Simulation summary

crystal & space group & case & measured & theory & result \\
\hline
CdHgSeTe & No. 160 & (11-20)-oriented surface, 6.8 Å thick film & - & MACE-MPA-0+D3(BJ) (machine-learned potential) & surface energy γ 0.32 J/m2 \\
Al$_2$O$_3$ & - & thin film exposing the (0001) face, thickness ≈ 9 Å, V substituted for the outermost Al & - & optB88-vdW & density of states within about 0.2 eV of the Fermi energy 0.509 states/eV per atom; degree of spin polarisation around E$_F$ 100 %; largest on-site spin moment 1.903 μB \\
MgI$_2$ & - & neutral V$_{Mg}$ center in a sheet, 36 atoms per supercell & - & DFT (PBEsol) & WF 6.33 eV \\
WSeS & C2/m & - & WSeS (P3m1): optical gap = 1.84 eV (film, 1 layer, photoluminescence band centre) & r2SCAN+D3(BJ) & calculated maximum gap around the Fermi energy 1.116 eV; calculated energy gap between occupied and unoccupied states 1.116 eV \\